Simulation summary

[HSE06+D3(BJ)] WSTe (space group R3m, no. 160): calculated band-gap energy = 1.07 eV
[BLYP] zinc-blende BeS (space group F-43m), -2% biaxial strain in the (110) plane: calculated band-gap energy = 3.14 eV [measured: unstrained BeS (F-43m): band gap 5.5 eV]
[DFT (PBEsol)] Ti3Si4C7 (space group R3m, no. 160), (10-10) in-plane biaxial strain of +1%: calculated band-gap energy = 0.71 eV
[DD-RSH-CAM] Li2GeF6 (space group P-31m): calculated band-gap energy = 13.79 eV
[DSH] wurtzite zinc sulphide: calculated band-gap energy = 4.00 eV [measured: band gap 3.91 eV (2H, 2 K, gap at Gamma)]
[DFT (PBEsol)] MgHgI2 (space group P63/mmc, no. 194): calculated band-gap energy = 2.75 eV
[M06] Sc2InAlN4 (space group Cmmm, no. 65): calculated band-gap energy = 2.80 eV
[DD-r2SCANH] Mg2Hg2ZnTe5 (space group R3m): calculated band-gap energy = 1.27 eV
[DSH] Co4P4SeS3 (space group R3, no. 146), (10-10) in-plane biaxial strain of +2.4%: calculated band-gap energy = 2.07 eV
[DFT (r2SCAN)] ScAu2AgGa2 (space group P-3m1, no. 164): calculated band-gap energy = 0.00 eV
[hybrid DFT (HSE06)] AgCuTlInTe4 (space group I-4): calculated band-gap energy = 0.22 eV
[HSEsol] LaAgSeS (space group P3m1): calculated band-gap energy = 2.72 eV
[DFT (r2SCAN)] Hf3ZrN2S2 (space group P3m1, no. 156): calculated band-gap energy = 0.00 eV
[revPBE0] MnRe3Ga4Si4 (space group I4mm), -1.5% uniaxial strain along [110]: calculated band-gap energy = 1.59 eV
[mBEEF] TiSnO4 (space group Cmmm, no. 65): calculated band-gap energy = 2.23 eV
[DD-RSH-CAM] NaC2S2 (space group C2/m, no. 12): calculated band-gap energy = 2.47 eV
[DFT (LDA)] Ir3In2Al (space group P4/mmm, no. 123), (001) in-plane biaxial strain of +2.4%: calculated band-gap energy = 0.00 eV
[DD-r2SCANH] AlB2N3 (space group Cm, no. 8), at 16 GPa: calculated band-gap energy = 4.63 eV
[HSEsol] Ba3NiO4 (space group R-3c, no. 167), under uniaxial strain of +2.4% in the [11-20] direction, other dimensions fixed: calculated band-gap energy = 3.38 eV
[HLE17] Rb2Cs2HgP2 (space group R-3m, no. 166): calculated band-gap energy = 1.60 eV
[rev-vdW-DF2] FePd2Cu (space group P4/mmm, no. 123), [001] axis strained uniaxially by +0.75%: calculated band-gap energy = 0.00 eV
[r2SCAN-L] Ta3Zr3CN2 (space group P3m1, no. 156): calculated band-gap energy = 0.00 eV
[HSEsol] TaFePtPd (space group I-4m2, no. 119), under biaxial strain of +2% in the (001) plane, other dimensions fixed: calculated band-gap energy = 0.00 eV
[hybrid DFT (HSE06)] Ca3Ga3Ge2SbO14 (space group P321, no. 150): calculated band-gap energy = 5.08 eV
[GLLB-SC] zinc molybdate (space group I41/a, no. 88), at 8 GPa: calculated band-gap energy = 3.04 eV [measured: ZnMoO4 (P2/c): optical gap 3.17 eV (at an unstated temperature, by optical absorption, on a powder of microcrystals)]
[hybrid DFT (HSE06)] MoRh2Si (space group P4/mmm): calculated band-gap energy = 0.00 eV
[HSEsol] Pd3In (space group Pm-3m, no. 221), [110] axis strained uniaxially by -0.8%: calculated band-gap energy = 0.00 eV
[optB88-vdW] HfCu3S4 (space group P-43m): calculated band-gap energy = 0.00 eV
[hybrid DFT (HSE06)] tetragonal scheelite BiVO4 (space group I41/a), +2% uniaxial strain along [001], other dimensions held: calculated band-gap energy = 3.38 eV
[hybrid DFT (HSE06)] Cd3S2Se (space group Immm, no. 71), at 1 GPa: calculated band-gap energy = 0.70 eV
[DFT (PBEsol)] In2Al2P3As (space group Amm2, no. 38), at the lattice parameters of In2Al2P3Sb: calculated band-gap energy = 0.96 eV
[M06-SX] Al2HfN2 (space group R-3m, no. 166): calculated band-gap energy = 0.00 eV